compound  space group  system  lab value  theory  remark  result
Ba<sub>2</sub>ZrPbO<sub>6</sub>  #123  +2% [001] uniaxial strain, lateral dimensions fixed  -  SevenNet-0 (machine-learned potential)  -  E(ε) − E(0) 4.268 meV/atom; longitudinal stress in uniaxial tension (+) or compression (−) 4.131 GPa
Hf<sub>3</sub>W<sub>3</sub>Si<sub>2</sub>C<sub>4</sub>  #156  same cell size and shape as Hf<sub>3</sub>W<sub>3</sub>Al<sub>2</sub>C<sub>4</sub>  -  PBEsol  -  average nearest-neighbor distance ⟨d<sub>NN</sub>⟩ 2.295 Å; mean distance between the silicon site and the 12 closest atoms 2.984 Å
WAg  #51  -  -  PET-OMAD-S (machine-learned potential)  -  cell volume per atom 16 Å3/atom
AlN  F-43m  -1% biaxial strain in the (111) plane  unstrained AlN (P63mc): volume 10.43 Å³/atom (diffraction)  PET-OMAD-S (machine-learned potential)  -  cell volume per atom 10 Å3/atom
TiNiSb  #216  -  -  PBE  -  DOS within ~0.2 eV of E<sub>F</sub> 1.127 states/eV per atom; mean Fermi speed 2.392 10⁵ m/s; G<sub>Hill</sub> 57.46 GPa; VRH Young's modulus 149.5 GPa; c<sub>11</sub> 201.5 GPa; c<sub>12</sub> 87.16 GPa
TaNbW<sub>2</sub>S<sub>8</sub>  #187  -  -  LDA  -  cell volume per atom 18 Å3/atom
Sn<sub>3</sub>PbS<sub>2</sub>Se<sub>2</sub>  -  two-dimensional crystal, under an in-plane biaxial strain of +1.5%  -  PBE  doubtful  electron affinity χ 3.3 eV
α′-Ag<sub>3</sub>In  #221  -  -  LDA  doubtful  mean Fermi speed 12.84 10⁵ m/s
anti-CdI2-type tantalum hemicarbide  -  under biaxial strain of -1.5% in the (0001) plane  -  PBEsol  -  E(ε) − E(0) 11.56 meV/atom; mean in-plane stress σ<sub>∥</sub> (positive = tensile) -9.074 GPa
PtAuSn<sub>8</sub>  #21  -  -  r2SCAN  doubtful  DOS within ~0.2 eV of E<sub>F</sub> 0.399 states/eV per atom
PdCo<sub>3</sub>  #47  -  -  PBEsol  -  cell volume per atom 12 Å3/atom
MgZnO<sub>2</sub>  #156  12% unlike-species pairs, P3m1 ordering  -  rigid-ion Morse (force field)  -  cell volume per atom 12 Å3/atom
hexagonal nickel antimonide  -  -  -  PBEsol+SOC  -  DOS within ~0.2 eV of E<sub>F</sub> 0.525 states/eV per atom; mean Fermi speed 5.859 10⁵ m/s
CsCl-type cesium hydride  #221  shear strain of +0.75% between the [110] and [001] directions  -  revPBE  doubtful  average electron effective mass 0.40 m_e
MgFeSn<sub>2</sub>H<sub>6</sub>  #38  -  -  rev-vdW-DF2  -  DOS within ~0.2 eV of E<sub>F</sub> 0.284 states/eV per atom; spin polarisation of the electronic states near the Fermi level -25.71 %; highest spin moment of any atom 1.429 Bohr magnetons
V<sub>3</sub>PdCd<sub>8</sub>  #123  -  -  MACE-MPA-0 (machine-learned potential)  not the ground state  formation enthalpy 0.2 eV atom⁻¹
Si<sub>4</sub>GeSn<sub>3</sub>  #160  under biaxial strain of +1.6% in the (0001) plane  -  PBEsol  -  DOS within ~0.2 eV of E<sub>F</sub> 0.162 states/eV per atom; E(ε) − E(0) 4.754 meV/atom; mean in-plane stress σ<sub>∥</sub> (positive = tensile) 1.914 GPa
YGa3  Pm-3m  -  -  optB88-vdW  -  Poisson's ratio (Voigt–Reuss–Hill average) 0.276; polycrystalline P-wave velocity 4.243 km/s; transverse wave speed c<sub>T</sub> in a polycrystalline solid 2.362 km/s; θ<sub>D</sub>^el 290.6 K
HfZrS<sub>4</sub>  #59  -  -  LDA  -  cell volume per atom 19 Å3/atom
Rh<sub>3</sub>Cu<sub>4</sub>Al<sub>5</sub>  #35  -  -  PBEsol  -  cell volume per atom 14 Å3/atom
inverse perovskite La<sub>3</sub>InN  -  -  -  MS2  -  calculated band gap E<sub>g</sub> 0.0 eV
Ta2Nb2AsP3  C2  +2% uniaxial strain along [100]  -  PBE  -  E(ε) − E(0) 7.018 meV/atom; longitudinal stress in uniaxial tension (+) or compression (−) 6.943 GPa
In2GaN3  Cmc21  on the lattice of In2AlN3  -  PBE  -  average nearest-neighbor distance ⟨d<sub>NN</sub>⟩ 2.020 Å; mean distance between the gallium site and the 4 closest atoms 1.954 Å
SnGe<sub>2</sub>SiO<sub>8</sub>  #5  -  -  PBEsol  -  average electron effective mass 0.53 m_e
W<sub>3</sub>TiS<sub>5</sub>Se<sub>3</sub>  #156  -  -  optB88-vdW  -  calculated band gap E<sub>g</sub> 0.0 eV
L12 TiNi<sub>3</sub>  #221  -  -  PET-OMat-S (machine-learned potential)  -  polycrystalline P-wave velocity 6.307 km/s; transverse wave speed c<sub>T</sub> in a polycrystalline solid 3.405 km/s; θ<sub>D</sub>^el 499.0 K
InGaP<sub>2</sub>  #156  -  -  PBEsol  doubtful  ε<sub>∞</sub> (isotropic average) 10.97; polarization-averaged long-wavelength refractive index 3.312
Hg<sub>2</sub>SeTe  #156  +3% [11-20] uniaxial strain, lateral dimensions fixed  -  PBEsol  without LO-TO splitting  highest Γ-point phonon frequency 153 cm^-1
NdAlO3  R-3c  -  -  PBE  -  net spin moment 0.6 μ_B/atom
Sc2GaAlN4  P3m1  -3% biaxial strain in the (0001) plane  -  GW (G0W0@PBEsol)  -  calculated minimum direct band gap 4.167 eV
In<sub>4</sub>AlP<sub>2</sub>As<sub>3</sub>  #5  -  -  PET-MAD-S 1.6 (machine-learned potential)  -  cell volume per atom 26 Å3/atom
In<sub>3</sub>SbSe<sub>6</sub>  -  two-dimensional crystal  -  LDA  doubtful: the gap is so narrow that the bands may be crossed or inverted  calculated minimum direct band gap 0.957 eV